{"formula": "CaRuO4", "sg": "I41/a", "case": "+1% biaxial strain in the (001) plane", "xc": "DFT-HSE06", "remark": "without LO-TO splitting", "highest optical phonon frequency at Γ [cm⁻¹]": 870}
{"formula": "HfPtSSe3", "sg": "Pm", "xc": "optB88-vdW", "remark": "without LO-TO splitting", "highest optical phonon frequency at Γ [cm⁻¹]": 358}
{"formula": "Fe3Ge", "sg": "#221", "xc": "DFT (LDA)", "remark": "without LO-TO splitting", "highest optical phonon frequency at Γ [cm⁻¹]": 289}
{"formula": "D022 TaAl3", "sg": "I4/mmm", "case": "-0.5% biaxial strain in the (100) plane", "xc": "DFT-r2SCAN", "remark": "without LO-TO splitting", "highest optical phonon frequency at Γ [cm⁻¹]": 371}
{"formula": "Li2NaInCl6", "sg": "#146", "case": "-1.6% biaxial strain in the (10-10) plane", "xc": "PET-OMat-S (machine-learned potential)", "remark": "without LO-TO splitting", "highest optical phonon frequency at Γ [cm⁻¹]": 273}
{"formula": "RbAgAu2Se2", "sg": "C2/m", "case": "on the lattice of CsAgAu2Se2", "xc": "DFT-PBEsol", "remark": "without LO-TO splitting", "highest optical phonon frequency at Γ [cm⁻¹]": 250}
{"formula": "YAlSe3", "sg": "R3m", "xc": "r2SCAN+D3(BJ)", "remark": "without LO-TO splitting", "highest optical phonon frequency at Γ [cm⁻¹]": 326}
{"formula": "TiV2MoO6", "sg": "R3", "xc": "DFT-PBEsol", "remark": "without LO-TO splitting", "highest optical phonon frequency at Γ [cm⁻¹]": 625}
{"formula": "ordered In0.25Ga0.75As0.5P0.5", "sg": "#38", "xc": "DFT-PBEsol", "remark": "without LO-TO splitting", "highest optical phonon frequency at Γ [cm⁻¹]": 338}
{"formula": "Nb5Ga", "sg": "#65", "xc": "DFT-PBEsol", "remark": "without LO-TO splitting", "highest optical phonon frequency at Γ [cm⁻¹]": 242}
{"formula": "rhombohedral KNbO3", "sg": "#160", "case": "+1% uniaxial strain along [1-100]", "experiment": "unstrained KNbO3 (R3m): highest zone-centre phonon = 600 cm⁻¹ (A1(TO) frequency)", "xc": "DFT-r2SCAN", "remark": "doubtful: the cells may differ in a second way, such as a distortion that only some of them made, so their differences needn't come from the stated change; without LO-TO splitting", "highest optical phonon frequency at Γ [cm⁻¹]": 600}
{"formula": "δ′-Ti2N", "sg": "#141", "xc": "SevenNet-0 (machine-learned potential)", "remark": "without LO-TO splitting", "highest optical phonon frequency at Γ [cm⁻¹]": 519}
{"formula": "SrYAgTe3", "sg": "#63", "case": "on the lattice of BaYAgTe3", "xc": "DFT-r2SCAN", "remark": "without LO-TO splitting", "highest optical phonon frequency at Γ [cm⁻¹]": 159}
{"formula": "ordered InAs0.8Sb0.2", "sg": "#82", "case": "+2.4% shear strain between [001] and [110]", "xc": "DFT-PBEsol", "remark": "without LO-TO splitting", "highest optical phonon frequency at Γ [cm⁻¹]": 218}
{"formula": "BeLi2Cl4", "sg": "#121", "xc": "DFT-HSE06", "remark": "without LO-TO splitting", "highest optical phonon frequency at Γ [cm⁻¹]": 551}
{"formula": "RbK2I3", "sg": "#164", "xc": "DFT-r2SCAN", "remark": "without LO-TO splitting", "highest optical phonon frequency at Γ [cm⁻¹]": 128}
{"formula": "ordered CaCd0.5Zn0.5Te2", "sg": "#82", "xc": "PET-OMAD-S (machine-learned potential)", "remark": "without LO-TO splitting", "highest optical phonon frequency at Γ [cm⁻¹]": 188}
{"formula": "ordered Ge0.5Si3.5C", "sg": "#160", "xc": "PET-MAD-S 1.6 (machine-learned potential)", "remark": "without LO-TO splitting", "highest optical phonon frequency at Γ [cm⁻¹]": 764}
{"formula": "Mg2Zn3S3Te2", "sg": "R3m", "case": "+2% uniaxial strain along [1-100], other dimensions held", "xc": "DFT-PBEsol", "remark": "without LO-TO splitting", "highest optical phonon frequency at Γ [cm⁻¹]": 351}
{"formula": "HfNb2Mo", "sg": "#123", "case": "+3% shear strain between [001] and [100]", "xc": "DFT-r2SCAN", "remark": "without LO-TO splitting", "highest optical phonon frequency at Γ [cm⁻¹]": 223}
{"formula": "CoAl2", "sg": "#139", "xc": "DFT-r2SCAN", "remark": "without LO-TO splitting", "highest optical phonon frequency at Γ [cm⁻¹]": 476}
{"formula": "V3Mn2Fe", "sg": "P4/mmm", "xc": "DFT-r2SCAN", "remark": "doubtful; without LO-TO splitting", "highest optical phonon frequency at Γ [cm⁻¹]": 283}
{"formula": "NbS2Cl2", "sg": "#12", "case": "on the lattice of NbSe2Cl2", "xc": "r2SCAN+D3(BJ)", "remark": "without LO-TO splitting", "highest optical phonon frequency at Γ [cm⁻¹]": 596}
{"formula": "MgAlIn2", "sg": "#119", "case": "+3% biaxial strain in the (001) plane, other dimensions held", "xc": "DFT-r2SCAN", "remark": "without LO-TO splitting", "highest optical phonon frequency at Γ [cm⁻¹]": 177}
{"formula": "Pd2B", "sg": "Pnnm", "case": "-1.2% biaxial strain in the (100) plane", "xc": "DFT-PBEsol", "remark": "without LO-TO splitting", "highest optical phonon frequency at Γ [cm⁻¹]": 602}
{"formula": "CdAlSiN3", "sg": "#4", "xc": "DFT-r2SCAN", "remark": "without LO-TO splitting", "highest optical phonon frequency at Γ [cm⁻¹]": 910}
{"formula": "NiAs-type NbS", "sg": "#194", "case": "+3% biaxial strain in the (10-10) plane, other dimensions held", "xc": "DFT-r2SCAN", "remark": "without LO-TO splitting", "highest optical phonon frequency at Γ [cm⁻¹]": 330}
{"formula": "ordered CdSe0.25Te0.75", "sg": "#6", "case": "-1.5% biaxial strain in the (001) plane, other dimensions held", "xc": "bond-order (force field)", "remark": "without LO-TO splitting", "highest optical phonon frequency at Γ [cm⁻¹]": 217}
{"formula": "RbTcF6", "sg": "Fm-3m", "xc": "AM05", "remark": "without LO-TO splitting", "highest optical phonon frequency at Γ [cm⁻¹]": 654}
{"formula": "TaW5", "sg": "Cmmm", "xc": "DFT-HSE06", "remark": "without LO-TO splitting", "highest optical phonon frequency at Γ [cm⁻¹]": 230}
{"formula": "ReB2-type RuB2", "case": "+1% uniaxial strain along [0001]", "xc": "PET-OMAD-S (machine-learned potential)", "remark": "without LO-TO splitting", "highest optical phonon frequency at Γ [cm⁻¹]": 718}
{"formula": "1T-TiS2", "case": "+1.12% shear strain between [11-20] and [1-100]", "xc": "rVV10", "remark": "without LO-TO splitting", "highest optical phonon frequency at Γ [cm⁻¹]": 349}